Calculated properties

## Ag2SiSTe2 in Cmc21, orthorhombic
HSE results
volume: 27.1 Å³ per atom

## Ti5AlPb2 intermetallic in I4/mcm, tetragonal
GGA-PBEsol results
volume: 18.1 Å³ per atom

## silver palladium oxide Ag2PdO2 in Immm, orthorhombic
r²SCAN results
volume: 13.6 Å³ per atom
measured: volume 13.56 Å³/atom (diffraction)

## chalcopyrite CuGaSe2 in I-42d
PET-MAD-S 1.6 (machine-learned potential) results
volume: 21.9 Å³ per atom
measured: volume 21.76 Å³/atom (293 K, diffraction)

## vanadium ruthenium germanide VRu3Ge2 in P4/mmm, tetragonal
GGA-PBEsol results
volume: 13.4 Å³ per atom

## VO2 in P-1
r²SCAN results
volume: 11.7 Å³ per atom
measured: VO2 (P21/c): volume 9.79 Å³/atom (diffraction)

## Ga2SnBi2 in I4/mmm
GGA-PBEsol results
volume: 25.5 Å³ per atom

## Fe6SiGe2 in P-62m, hexagonal
GGA-PBEsol results
volume: 11.7 Å³ per atom

## lanthanum ruthenium iridium arsenide LaRuIrAs2 in I-4m2, tetragonal
HSE results
volume: 19.1 Å³ per atom

## PtPd4Bi intermetallic in C2/m, monoclinic
r²SCAN results
volume: 16.4 Å³ per atom

## Al8P5Bi2As in Pm, monoclinic
MACE-MPA-0 (machine-learned potential) results
volume: 23.4 Å³ per atom

## SrAgAl3Ga3 intermetallic in P4mm, tetragonal
r2SCAN+SOC results
volume: 20.3 Å³ per atom

## magnesium cadmium mercury telluride MgCdHg3Te5 in Imm2, orthorhombic
GGA-PBEsol results
volume: 34.3 Å³ per atom

## BaSrSn2Zn2Sb4 in Cm, monoclinic
DFT-LDA results
volume: 28.5 Å³ per atom

## scandium platinum aluminum germanide Sc2Pt4AlGe in Amm2, orthorhombic
GGA-PBEsol results
volume: 16.2 Å³ per atom

## CoIn6 intermetallic in P4/mmm, tetragonal
MACE-MPA-0 (machine-learned potential) results
volume: 23.8 Å³ per atom

## Au3Cu2In intermetallic in Cmmm, orthorhombic
GGA-PBEsol results
volume: 15.8 Å³ per atom

## ZrTa3W8 in P3m1
EAM (force field) results
volume: 18.0 Å³ per atom

## MnP-type NiSi
PET-OMat-S (machine-learned potential) results
volume: 12.1 Å³ per atom
measured: volume 12.10 Å³/atom (diffraction)

## GeGaF5 in C2/c, monoclinic
GGA-PBEsol results
volume: 13.5 Å³ per atom

## Cs3H2F in Immm
r2SCAN+D3(BJ)-ATM+SOC results
volume: 29.6 Å³ per atom

## LaSb2O4Cl in P4/mmm, tetragonal
r²SCAN results
volume: 16.6 Å³ per atom

## Rb2Li4Ac2Bi3Sb in Cm, monoclinic
GGA-PBEsol results
volume: 32.2 Å³ per atom

## tantalum tungsten sulfide TaWS4 in Pmma, orthorhombic
HSE06+D3(BJ) results
volume: 17.5 Å³ per atom